According to HSE06@PBE, CsCl [No. 221] (under biaxial strain of -4.5% in the (110) plane) has a computed bandgap energy of 6.3 eV. Experimentally, unstrained CsCl (Pm-3m) has a band gap of 8.3 eV. At the DFT-PBE level, HfSiTe [No. 129] (remark: doubtful) shows an average DOS within approximately ±0.2 eV of the Fermi level of 0.135 states/eV per atom.